First-principles data

| crystal | space group | method | remark | volume [Å³/atom] | observed |
|---|---|---|---|---|---|
| tetragonal CsRbH2 | P4/mmm | optB88-vdW | - | 29.5 | - |
| rhombohedral Cd2AsBr | R3m | PBE+D3(BJ) | - | 30.8 | - |
| tetragonal Sr2ZrTiO6 | P4/mmm | revPBE | - | 13.6 | - |
| rhombohedral B2NP | R3m | PET-OMat-S (machine-learned potential) | - | 8.8 | - |
| HfTa2Si6 | C222 | DFT-PBEsol | - | 14.7 | - |
| zinc-blende CdSe | F-43m | DFT-PBEsol | - | 28.3 | CdSe (P63mc): volume 28.05 Å³/atom (diffraction) |
| monoclinic ZrVS4 | Pc | DFT-PBEsol | - | 17.5 | - |
| GeSi7 | Cmm2 | DFT-PBE | - | 22.1 | - |
| monoclinic HfZrO4 | P21/c | DFT-PBE | - | 13.0 | - |
| In4Se3S | C2/m | PBE+D3(BJ) | - | 28.8 | - |
| PtPd3Si4 | Cmc21 | PET-OMat-S (machine-learned potential) | - | 15.1 | - |
| CsRbSb2O6 | Fm-3m | BLYP | - | 15.1 | - |
| orthorhombic TiNiSi2 | Pmn21 | DFT (LDA) | - | 12.3 | - |
| TaNbTe8 | P422 | DFT-PBE | - | 30.6 | - |
| tetragonal BaTiO3 | - | BLYP | - | 14.2 | volume 12.81 Å³/atom (298 K, diffraction) |
| orthorhombic Cu2Al3 | Immm | EAM (force field) | doubtful: it relaxed to a cell whose proportions differ from the given one's by over 8% | 15.0 | - |